Calculated properties

Compound & Space group & Functional & Result & experimental value \\
\hline
Na2LiGaP2 & P-4m2 & HSEsol & theoretical E$_{g}$ (direct) 1.33 eV; volumetric mass density 2.83 g/cm^3; energy above the convex hull of competing phases 30 meV/atom & - \\
Na$_{2}$Ca$_{3}$Sb$_{4}$ & P$\bar{1}$ & HSE06 & theoretical E$_{g}$ (direct) 0.86 eV & - \\
Rb2AgFeCl6 & I4/m & r²SCAN+U+rVV10 & theoretical E$_{g}$ (direct) 1.15 eV & - \\
PdSeS & Cc & HSE06 & theoretical E$_{g}$ (direct) 1.96 eV & PdSeS (alloy, Pbca): band gap = 0.65 eV \\
BaAgAs & P6$_{3}$/mmc & HSE06 & theoretical E$_{g}$ (direct) 0.59 eV; volumetric mass density 6.34 g/cm^3 & - \\
LiYS2 & R-3m & HSE06 & theoretical E$_{g}$ (direct) 4.01 eV & - \\
AgCuFe$_{2}$Te$_{4}$ & Pm & HSE06 & theoretical E$_{g}$ (direct) 1.03 eV & - \\
Rb2MnTe2 & Ibam & HSE06 & theoretical E$_{g}$ (direct) 3.20 eV & - \\
Mg$_{3}$Al$_{4}$Si$_{3}$N$_{10}$ & P1 & HSE06 & theoretical E$_{g}$ (direct) 5.71 eV & - \\
Pb2ZnF6 & Fmm2 & HSE06 & theoretical E$_{g}$ (direct) 6.38 eV; volumetric mass density 7.39 g/cm^3; energy above the convex hull of competing phases 26 meV/atom & - \\
LaTeF & P4/nmm & HSE06 & theoretical E$_{g}$ (direct) 1.29 eV & - \\
Tl$_{2}$PtF$_{6}$ & P$\bar{3}$m1 & HSE06 & theoretical E$_{g}$ (direct) 4.38 eV; volumetric mass density 7.52 g/cm^3; energy above the convex hull of competing phases -104 meV/atom & - \\